SevenNet-0 (machine-learned potential) run on Lu-Ir-Co compound Lu3IrCo2 (P-3m1) (remark: without LO-TO splitting) finished: highest-frequency Γ mode without LO–TO splitting = 145 cm⁻¹
r²SCAN run on V-Pt compound VPt3 (P63/mmc), magnetic moments reversed on every other (0001) plane finished: V/N = 14.7 Å^3/atom; vs lab value: VPt3 (Pm-3m): volume = 14.49 Å³/atom (diffraction)
MS0 run on tungsten vanadium selenide (W3VSe8) (P-6m2), +0.8% (10-10) biaxial strain (remark: doubtful: so small a gap may close between the k-points) finished: calculated electronic band gap = 0.07 eV
HSE06 run on In2ZrTiF10 (C2/m) finished: calculated E_g (direct) = 2.479 eV